Calculated properties

triclinic BaGa₂SnSe₆ in P1 was studied in r²SCAN, where its lowest zone-centre optical mode frequency equals 39 cm⁻¹ and its frequency of the highest optical mode at q = 0 neglecting LO–TO splitting equals 266 cm⁻¹. cubic Ba₈As₃ in Pm-3m was studied in a learned potential, on a structure that the potential relaxed and DFT didn't, where its volume of the MLFF-optimized structure without DFT optimization equals 42.99 Å^3/atom, its MLFF formation energy E_form of the MLFF-optimised structure without DFT re-optimisation equals -0.779 eV/atom and its MLIP energy above competing phases (MLIP-relaxed structure, no DFT relaxation) equals 104 meV atom⁻¹. orthorhombic CaAgZn in Pnma was studied in r²SCAN, where its volume per atom equals 21.8 Å^3/atom. Within HSE06, A-type Y2O3 in P-3m1 is found to have a magnetic moment of 0.00 μB per atom. orthorhombic Cu₂SiSeS₂ in Imm2 was studied in r2SCAN, averaged at 300 K, where its ⟨mh*⟩ equals 0.855 m0. hexagonal CsAu₃ in P6₃/mmc was studied in PBEsol, where its volume per atom equals 29.3 Å^3/atom. orthorhombic CsAcZr₂O₆ in Pmma was studied in r²SCAN, where its volume per atom equals 14.8 Å^3/atom. Within PBEsol, rhombohedral TcRh in R-3m is found to have a resistivity ρ at 300 K of 11.5 μΩ-cm. Within PET-MAD, by classical dynamics at 300 K, cubic Ni₃RuAl₄ in Im-3m (temperature: 1200) is found to have a coefficient of linear thermal expansion (CLTE) at 300 K from MD simulations using a universal machine-learning potential of 13.2 ppm/°C. hexagonal Ti₂InB₂ in P6₃/mmc was studied in r2SCAN+rVV10, where its heat of formation equals -0.81 eV/atom. orthorhombic LaAgSn₂O₆ in Pmn2₁ was studied in r²SCAN, where its heat of formation equals -2.04 eV/atom. Within r²SCAN, Na3BeF5 in P4/nmm is found to have an electronic dielectric constant of 1.77, a minimum optical vibrational frequency of 80 cm⁻¹, a highest zone-centre vibrational frequency including the LO shift of 920 cm⁻¹ and a 1/ε∞ − 1/ε_0 of 0.383. monoclinic NaLiTiSe₃ in Cm was studied in the Bethe-Salpeter equation (on r2SCAN's bands), where its Eb^BSE (lowest singlet exciton) equals 0.433 eV, its energy of the first bright exciton relative to the lowest singlet exciton equals 0.000 meV, its energy of the first non-dark singlet exciton relative to the lowest singlet equals 0.000 meV and its singlet–triplet exchange splitting of the lowest exciton equals 57.5 meV. PdSeIBr in P-1 was studied in r2SCAN+rVV10, where its me* equals 0.70 m0. vacancy-ordered double perovskite caesium hafnium iodide was studied in r2SCAN+rVV10, where its hole effective mass in the heaviest direction equals 1.11 m0, its splitting between the top two valence bands at the VBM equals 0.00 eV, its smallest vertical gap to the next band up among states near the conduction band edge equals 0.00 eV, its closest approach in energy of the top valence band to the next lower band around the VBM equals 0.00 eV, its splitting between the spin-up and spin-down conduction band minima equals 0.00 eV and its depth of the highest opposite-spin valence state below the valence band maximum equals 0.00 eV. AuAsTe in Pca21 was studied in r2SCAN with spin-orbit coupling, where its energy gap from the r2SCAN meta-GGA with spin-orbit interaction equals 0.70 eV. Within r2SCAN+rVV10, orthorhombic ZnAlSbSe in Pmm2 is found to have a volume per atom of 25.8 Å^3/atom. β-dipotassium ditelluride was studied in the Wannier-Mott model (on r2SCAN's masses and permittivity), where its Wannier–Mott exciton Rydberg energy Ry* equals 0.170 eV and its a_exc (Wannier-Mott) equals 9.4 Å. tetragonal LiBaAuBiP in P4/nmm was studied in r²SCAN, where its magnetic moment equals 0.00 μB per atom. Within r2SCAN+rVV10, antifluorite rubidium monoxide is found to have a volume per atom of 25.0 Å^3/atom. When Rb2O (Fm-3m) is measured, the volume is 25.52 Å³/atom (diffraction). rhombohedral Rb₄CdP₂ in R-3m (temperature: 300) was studied in Boltzmann equation in PET-MAD, on a structure that the potential relaxed and DFT didn't, where its coherence fraction κC/κL at 300 K (MLIP, BTE) equals 12 %, its 4ph share of the total scattering rate of heat-carrying phonons at 300 K (phonon BTE with an ML potential) equals 15 % and its thermal-conductivity-weighted median phonon mean free path at 300 K from the BTE with a machine-learning interatomic potential equals 12.5 nm. monoclinic NaBa₄TlN₂ in Cm was studied in PBEsol, where its magnetic moment equals 0.00 μB per atom. SrCu2As2 in I4/mmm was studied in r²SCAN, where its volume per atom equals 19.2 Å^3/atom. KCuZnS2 in I-4m2 was studied in r2SCAN+rVV10 (remark: without LO-TO splitting), where its top zone-centre optical mode equals 300 cm⁻¹.